Compound & Symmetry & System & measured & Theory & Remark & Result \\
\hline
AlGa$_{4}$P$_{4}$As & Imm2, no. 44 & - & - & GGA-PBEsol & - & ΔH$_{f}$ -0.4 eV/atom \\
HgBaF$_{4}$ & P4/mmm, no. 123 & - & - & DFT-LDA & - & computed minimum vertical band gap 2.230 eV \\
HgMg$_{3}$Se$_{4}$ & Cmmm, no. 65 & - & - & HSE & - & theoretical density 5.726 g cm⁻³; average nearest-neighbor distance 2.730 angstrom; unit cell dimension a 7.800 angstrom; lattice parameter b 11.17 angstrom; c 3.922 angstrom; Hg-site bond length averaged over the 6 nearest neighbours 2.829 angstrom \\
Ni$_{5}$Ta & Cmmm, no. 65 & biaxial ε$_{∥}$ = -2.25%, (001) plane & - & r²SCAN & without LO-TO splitting & highest-frequency Γ mode without LO–TO splitting 291 1/cm \\
SrCa2O3 & P-3m1 & at 6 GPa & - & r²SCAN & - & lowest Γ-point phonon frequency excluding acoustic modes (imaginary reported as negative) 133.1 1/cm; average κ$_{L}$ at 300 K 14.99 W/(m K); lattice contribution to the thermal conductivity normal to the c axis at 300 K 16.28 W/(m K); c-axis component of the lattice thermal conductivity tensor at 300 K 12.42 W/(m K); mean κ$_{lat}$ of the monoisotopic crystal at T = 300 K 15.25 W/(m K) \\
V4AuC2P & P-6m2 & - & - & r²SCAN & - & theoretical density 8.064 g cm⁻³; average nearest-neighbor distance 2.170 angstrom; unit cell dimension a 3.008 angstrom; c 11.98 angstrom; V-site bond length averaged over the 3 nearest neighbours 2.039 angstrom \\
Mg2Cd3ZnTe6 & C222 & - & - & HSE & - & computed band gap E$_{g}$ 2.1 eV \\
LaHCl2 & P63/mmc & - & - & r2SCAN+D3(BJ) & - & mean atomic volume 23 Å3/atom \\
PtAgCu2 & P4mm & - & - & r²SCAN & - & mean atomic volume 14 Å3/atom \\
PBiO$_{5}$ & C2/c, no. 15 & - & - & r²SCAN & - & ΔH$_{f}$ -1.6 eV/atom \\
ScInO$_{3}$ & R32, no. 155 & - & - & r²SCAN & - & lowest Γ-point phonon frequency excluding acoustic modes (imaginary reported as negative) 161.7 1/cm; average κ$_{L}$ at 300 K 10.59 W/(m K); lattice contribution to the thermal conductivity normal to the c axis at 300 K 10.65 W/(m K); c-axis component of the lattice thermal conductivity tensor at 300 K 10.45 W/(m K); mean κ$_{lat}$ of the monoisotopic crystal at T = 300 K 10.59 W/(m K) \\
AgPtMg$_{4}$Ge$_{2}$ & P$\bar{6}$m2, no. 187 & - & - & BEEF-vdW & - & mean atomic volume 19 Å3/atom \\
RuO4 & C2/c & at 6 GPa & - & MACE-MPA-0+D3(BJ) (machine-learned potential) & - & lowest Γ-point phonon frequency excluding acoustic modes (imaginary reported as negative) 71.33 1/cm \\
Zn$_{2}$PdZr$_{3}$ & P4mm, no. 99 & - & - & GGA-PBEsol & - & resistivity ρ at 300 K 66 uOhm cm \\
NbW$_{2}$Ta & Immm, no. 71 & - & - & r2SCAN+D3(BJ)-ATM+SOC & - & average DOS within approximately ±0.4 eV of the Fermi level 0.735 states/eV per atom \\
Rh (elemental rhodium) & P6$_{3}$/mmc, no. 194 & biaxial ε$_{∥}$ = -1%, (0001) plane & - & r²SCAN & - & ρλ perpendicular to the c-axis 4.295 10⁻¹⁶ Ω m²; bulk resistivity × MFP, c direction 3.332 10⁻¹⁶ Ω m²; strain-induced change in total energy 4.812 meV atom⁻¹; ⟨σ$_{∥}$⟩ (tension positive) -6.095 GPa \\
ScGa2AlN4 & P2/m & - & - & HSE & doubtful: it includes the strain energy of another functional's geometry & ΔH$_{f}$ -0.9 eV/atom \\
InZnAsSe & R3m, no. 160 & biaxial ε$_{∥}$ = -0.5%, (0001) plane & - & GGA-PBEsol & - & mean atomic volume 25 Å3/atom \\
Pb3SnSe4 & R-3m & - & - & CHGNet 0.3.0 (machine-learned potential) & - & lowest Γ-point phonon frequency excluding acoustic modes (imaginary reported as negative) 17.86 1/cm \\
CuAu-ordered Ga$_{2}$PAs & - & - & GaP0.5As0.5 (alloy, F-43m): band gap 2.05 eV & HSE & - & computed band gap E$_{g}$ 1.9 eV \\
KIF & I4/mmm, no. 139 & - & - & HSE & - & computed minimum vertical band gap 2.440 eV \\
rock-salt burnt lime & Fm$\bar{3}$m, no. 225 & biaxial ε$_{∥}$ = -1.6%, (111) plane & unstrained CaO (Fm-3m): highest zone-centre phonon 295 cm⁻¹ (infrared dielectric response) & GGA-PBEsol & without LO-TO splitting & highest-frequency Γ mode without LO–TO splitting 291 1/cm \\
GaTiSi & Cmcm, no. 63 & +0.8% [010] uniaxial strain & - & HSE & without LO-TO splitting & highest-frequency Γ mode without LO–TO splitting 401 1/cm \\
AgPdTi$_{6}$ & Pm$\bar{3}$, no. 200 & - & - & GGA-PBEsol & - & ΔH$_{f}$ -0.2 eV/atom \\